According to GGA-PBE, tetragonal HfV4Bi9 (P4/n) has a largest atomic spin magnetic moment of 2.040 Bohr magnetons.
At the GGA-PBEsol level, orthorhombic Pb2SbTaO6 (Amm2) shows a mean atomic volume of 15.4 A^3/atom.
At the RPBE level, a two-dimensional crystal of TiSeTe (at the lattice parameters of MoSeTe) shows a calculated VBM–CBM gap of 0.00 eV.
According to GGA-PBE, rhombohedral LiCu3O2 (R-3m) (remark: without LO-TO splitting) has an ω_max(Γ) of 680 cm-1.
According to GGA-PBEsol, cubic W (Im-3m) (-0.5% (110) biaxial strain) has a density of states within about 0.2 eV of the Fermi energy of 0.451 states/eV per atom, a Fermi velocity averaged over the Fermi surface of 8.281 10⁵ m/s, a strain energy of 1.326 meV per atom and an average in-plane normal stress (+ tensile, − compressive) of -2.788 GPa.
According to GGA-PBE, trigonal LaLuY2O6 (P3m1) (-0.75% (0001) biaxial strain) has a mean atomic volume of 14.0 A^3/atom.
According to PBEsol+SOC, BaAg2As2 (I4/mmm) has a density of states within about 0.2 eV of the Fermi energy of 0.414 states/eV per atom.
According to MACE-MPA-0 (machine-learned potential), orthorhombic ScTi3O4 (Cmmm) has a B0 of 214 GPa.
According to DFT-LDA, tetragonal Cs2CaH2Cl2 (P4/mmm) (at the lattice parameters of Rb2CaH2Cl2) has a hole effective mass mh* harmonically averaged over directions of 1.739 m₀.
At the GGA-PBEsol level, monoclinic Ni2AgCu3 (Pm) (-1.2% (001) biaxial strain) shows a mean atomic volume of 11.8 A^3/atom.
According to PET-MAD-S 1.6 (machine-learned potential), monoclinic PtNiGeSi (P2_1/m) has a mean atomic volume of 14.3 A^3/atom.
According to GGA-PBEsol, monoclinic WGePbO6 (P2) has a mean atomic volume of 20.7 A^3/atom.
According to DFT-LDA, wurtzite GaSb (+2% (10-10) biaxial strain) (remark: without LO-TO splitting) has an ω_max(Γ) of 225 cm-1. When GaSb (F-43m) is measured, the highest zone-centre phonon is 226 cm⁻¹ (by Raman scattering, on a bulk sample).
At the MACE-MPA-0+D3(BJ) (machine-learned potential) level, tetragonal La2ZnPbO6 (P4/mmm) shows a heat of formation of -2.22 eV atom⁻¹.
At the GGA-PBEsol level, monoclinic CdMnSe2 (Cm) (+1.6% (010) biaxial strain, out-of-plane dimension fixed) shows a mean nearest-neighbour distance of 2.547 Å, a minimum distance from Se to its nearest neighbors of 2.516 Å and a longest Se bond length in the first coordination shell of 2.666 Å.
At the GLLB-SC level, a two-dimensional crystal of Ga2Sb2S3Te2Se (remark: doubtful) shows an electron effective mass of 0.80 m₀.